DFT results

stetindite (cerium(IV) orthosilicate), NSP calculation by DFT-PBE -> volume 13.0 Å³ per atom [lab value: CeSiO4 (I41/amd): volume = 12.49 Å³/atom (diffraction)]
Mn2VSbO6 (P1) by r2SCAN+U -> volume 11.5 Å³ per atom
CrF₃Tl (P3₁21) by r2SCAN+U+rVV10 -> net moment 0.80 μB per atom
AlHf₂Os (Fm-3m) by DFT (r2SCAN) -> volume 17.8 Å³ per atom
B₂CaCdO₅ (Pc) by r2SCANh -> computed least direct gap 4.71 eV, density 4.09 g/cm³
CsKH2 (P-3m1) by r2SCAN+rVV10 -> density 2.75 g/cm³, cohesive energy 1.85 eV/atom
Br₂Na₃Ni₅O₁₀ (P1) by r2SCAN+rVV10 (remark: the magnetic order is undecided) -> largest atomic moment 0.80 μB, magnetisation 0.00 T, lead of parallel spins over the best other order 0.0 meV per magnetic atom
Ba(OH)F·H₂O (Cm) by r2SCAN+rVV10 -> computed least direct gap 5.63 eV
Br₂ClLi₂Tl (P-4m2) by DFT (r2SCAN) -> density 4.44 g/cm³, energy above competing phases 17 meV/atom, cohesive energy 3.11 eV/atom
AgNiO₂ (silver nickel oxide) (C2/m) by DFT (r2SCAN) -> volume 11.3 Å³ per atom [lab value: AgNiO2 (R-3m): volume = 11.45 Å³/atom (diffraction)]
Ba2OSe (P4/nmm), start: r²SCAN by G0W0@r2SCAN -> least direct gap by G0W0 from r2SCAN 3.73 eV, excess of the least direct gap over the band gap by G0W0 from r2SCAN 0.04 eV
Cl₆CrMgRb₂ (I4/mmm) by r2SCAN+U+rVV10 -> density 3.06 g/cm³, energy above competing phases 14 meV/atom
CaKO₇ (C2) by DFT (r2SCAN) -> energy of formation -0.97 eV per atom
CrF₅Fr₃ (P4/mbm) by r2SCAN+U (remark: the magnetic order is undecided) -> net moment 0.44 μB per atom
F₆HLu₂Na (P3) by hybrid DFT (HSE06) -> net moment 0.00 μB per atom
N₄U₂V (I4/mmm) by DFT (r2SCAN) -> density 11.20 g/cm³, energy above competing phases 131 meV/atom, cohesive energy 6.41 eV/atom, states at Fermi level 0.69 per eV per atom
B₄CrSiV₃ (Pmmn) by DFT-PBE -> net moment 0.00 μB per atom
AuCuSn₂ (P-3m1) by DFT (r2SCAN) -> bulk modulus 89 GPa
BeCuF₆Tl₂ (P2₁/m) by DFT (r2SCAN) -> largest atomic moment 0.76 μB, magnetisation 0.07 T, lead of parallel spins over the best other order 0.0 meV per magnetic atom
H₆LaNaRu (F-43m) by DFT-PBE -> volume 10.9 Å³ per atom
Mn3FeIr6 (Pmma) by DFT (r2SCAN) -> largest atomic moment 3.51 μB, magnetisation 0.00 T, size of the spin polarisation at Fermi level 0.0 %, lead of parallel spins over the best other order -223 meV per magnetic atom
NdS₃Ta (Pma2) by DFT-PBE (remark: 4f moments left out) -> net moment 0.00 μB per atom
LaAs₂ (lanthanum diarsenide) (P2₁/c) by r2SCAN+rVV10 -> volume 25.1 Å³ per atom [lab value: LaAs2 (Cc): volume = 24.90 Å³/atom (295 K, diffraction)]
AlP₄ScSr₃ (C2) by hybrid DFT (HSE06) -> computed least direct gap 2.25 eV